DFT results

compound, space group, case, measured, method, remark, average volume per atom [Å^3/atom]
Hf2TiN, "Cmmm, no. 65", -, -, HSE12s, -, 16.4
Cs3O4F, "I4/mmm, no. 139", -, -, PET-OMAD-S (machine-learned potential), -, 23.2
Mo2TaNbAs6, Cm, -, -, HSE, -, 18.0
Zr2Ti4TaMoGe4, "I4mm, no. 107", -, -, HSE, -, 16.7
Pd6SiC2, "P-6, no. 174", -, -, GGA-PBEsol, -, 12.5
TaCu2, "Fd-3m, no. 227", +0.8% (110) biaxial strain, -, ADP (force field), -, 14.4
palladium metaarsenate (PdAs2O6), "P-31m, no. 162", -0.5% (10-10) biaxial strain, -, GGA-PBEsol, -, 10.6
VNi6Si, "P4/mmm, no. 123", -, -, GGA-PBEsol, -, 10.6
Sr2ZnPBi, "Cmc21, no. 36", under 8 GPa pressure, -, GGA-PBEsol, -, 24.3
zinc germanate (Zn2GeO4), "R-3, no. 148", -3% [0001] uniaxial strain, unstrained Zn2GeO4 (R-3): volume 13.41 Å³/atom (diffraction), HSE, -, 13.3
hcp tantalum, "P63/mmc, no. 194", -, "Ta (P-421m): volume 18.44 Å³/atom (295 K, diffraction)", DFT-LDA, -, 17.6
Si6H12N3OP, R3m, -, -, MACE-MPA-0+D3(BJ) (machine-learned potential), doubtful: it relaxed to a cell whose proportions differ from the given one's by over 8%, 11.7
Cs4RbAuO2Te, "P4/mmm, no. 123", -, -, HSE, -, 38.5
Lu2OS2, "P21/c, no. 14", -, -, HSE, -, 18.4
Mg3Hg2SeTe4, "R3m, no. 160", +2% (0001) biaxial strain, -, r²SCAN, -, 33.7
InVO4, Cmcm, -, volume 13.53 Å³/atom (diffraction), HSE, -, 13.6
Cd4SnSe5, "I4/mmm, no. 139", -0.75% [110] uniaxial strain, -, BEEF-vdW, -, 25.1
HgCdSSe, "Cm, no. 8", -, -, r²SCAN, -, 27.5
Ba4AsBr5, "Immm, no. 71", -, -, r²SCAN, -, 40.6
tantala (Ta2O5), "C2/m, no. 12", +2.4% [100] uniaxial strain, unstrained Ta2O5 (Pmmm): volume 12.73 Å³/atom (diffraction), SevenNet-l3i5 (machine-learned potential), -, 18.9
C5H8F4N2O, "C2/c, no. 15", under 1.5 GPa pressure, "C5H8F4N2O (C2/c) at ambient pressure: volume 9.04 Å³/atom (93 K, diffraction)", r2SCAN+D3(BJ), -, 8.0
ZrRu2Sn, "Fm-3m, no. 225", -, -, GGA-PBEsol, -, 16.3
RbKNaBi, "P63mc, no. 186", -, -, DFT-LDA, -, 38.0
LaCo2B2, "I4/mmm, no. 139", +1.5% [001] uniaxial strain, -, PET-MAD-S 1.6 (machine-learned potential), -, 13.2
zinc tungstate (ZnWO4), "P2/c, no. 13", +2% [001] uniaxial strain, "unstrained ZnWO4 (P2/c): volume 11.07 Å³/atom (293 K, diffraction)", SevenNet-0 (machine-learned potential), -, 11.6
Mg4CuPdGe2, P-6m2, -1% uniaxial strain along [1-100], -, GGA-PBEsol, -, 17.5
Co5Pd2, "C2/m, no. 12", -, -, EAM (force field), -, 12.4
Ca2ZnO3, P-3m1, -, -, SevenNet-0+D3(BJ) (machine-learned potential), -, 12.3
EuPtAl2, "R3m, no. 160", -, -, HSE12s, -, 23.3
C14H14N4O6, "P-1, no. 2", under 0.5 GPa pressure, "C14H14N4O6 (P-1) at ambient pressure: volume 9.09 Å³/atom (100 K, diffraction)", r2SCAN+D3(BJ), -, 8.4
BaLa2MgS5, "I4/mcm, no. 140", -, -, GGA-PBEsol, -, 24.0
ZrPd2In5, "I4/mmm, no. 139", -, -, PET-OMat-S (machine-learned potential), -, 20.6